DFT results

With PBE+D3(BJ), we obtain for orthorhombic ordered VW0.5Mo0.5S4 (Pmm2) a volume of 16.8 Å³ per atom.
With SCAN, we obtain for Ti2HfCN2 (P3m1) a density of states within about 0.2 eV of the Fermi level of 0.355 states/eV per atom.
Calculations on orthorhombic magnesium germanium nitride (Pna21) with PBE yield a longest distance from Ge to its first shell of neighbours of 1.893 Å.
Calculations on an atomically thin sheet of ordered W0.5Mo0.5Te2 with rev-vdW-DF2 yield an electron affinity of 3.89 eV.
Calculations on trigonal ordered SnReS3.5Se0.5 (P3m1) with LDA (remark: doubtful: it includes the strain energy of another functional's geometry) yield a formation energy of -0.29 eV per atom.
Calculations on hexagonal ordered Sn0.25Si0.25Ge0.5 (P63mc) (+1.6% biaxial strain parallel to (0001)) with r2SCAN yield a volume of 25.8 Å³ per atom.
Calculations on monoclinic ordered Zn0.5Cd0.5In2Se4 (C2) (ε = +1% along [001], all other strain components zero) with PBEsol yield a hole mass (harmonic mean over directions) of 0.234 m_e, an energy relative to the unstrained cell of 0.408 meV/atom and a uniaxial stress, positive in tension of 0.588 GPa.
With PET-MAD-S 1.6 (machine-learned potential), we obtain for trigonal HfSiC2 (P3m1) a bulk modulus of 169 GPa.
Calculations on orthorhombic copper silver selenide (Cmcm) (under +5.4% shear between [001] and [100]) with PBEsol0 yield a calculated band gap of 1.27 eV.
With CHGNet 0.3.0 (machine-learned potential), we obtain for HgS (P63mc) a volume of 27.0 Å³ per atom. In experiments on HgS (F-43m), the volume is 25.05 Å³/atom (diffraction).
With LDA, we obtain for tetragonal SnInMg6 (P4/mmm) (remark: doubtful: it includes the strain energy of another functional's geometry) a formation energy of -0.13 eV per atom.
With PBE, we obtain for monoclinic GeSiN2O (P21) (-0.75% biaxial strain parallel to (100)) a mean electron effective mass of 0.43 electron masses.
Calculations on TaTiO4 (P-421m) (on the lattice of TaNbO4) with LDA yield a calculated band gap of 0.00 eV.
With PBEsol, we obtain for cubic strontium stannate a mean electron effective mass of 0.19 electron masses.
Calculations on La5Sn3 (P63/mcm) with PBEsol yield a volume of 32.8 Å³ per atom.
With r²SCAN+D3(BJ), we obtain for trigonal ordered Ge0.5Sn0.5S1.5Se0.5 (P3m1) (-1.5% biaxial strain parallel to (0001)) an energy relative to the unstrained cell of 5.666 meV/atom and a mean in-plane stress, positive in tension of -2.675 GPa.